We ran PBE on CuPt-ordered InP0.5As0.5 and found that its volume per atom is 27.8 Å³/atom. We ran PBE on LiGeTaO5 (space group C2/c) (-1.2% uniaxial strain along [010]) and found that its average electron effective mass is 1.01 m_e. We ran r2SCAN on Ba2LaMn2O7 (space group I4/mmm, tetragonal) and found that its net magnetic moment μ is 0.58 μB/atom. When rock-salt SrS (space group Fm-3m) (at 6 GPa) is calculated with r2SCAN, the volume per atom is 25.2 Å³/atom. Experiment gives SrS (Fm-3m) at ambient pressure a volume of 27.26 Å³/atom (diffraction). When YFeO3 (space group P63/mmc) (spins alternating (0001) planes) is calculated with TPSS, the net magnetic moment μ is 0.00 μB/atom. We ran AM05 on MnTe (space group P63/mmc) (+2% biaxial strain in the (0001) plane, other dimensions held) and found that its net magnetic moment μ is 0.00 μB/atom. We ran PBE on a freestanding sheet of TaInPI and found that its density of states within about 0.2 eV of the Fermi energy is 0.602 states/eV per atom. When TiSiC2 (space group P3m1, trigonal) (ε_biax = -0.8% in the (11-20) plane) is calculated with HSE06, the theoretical bandgap energy is 1.68 eV.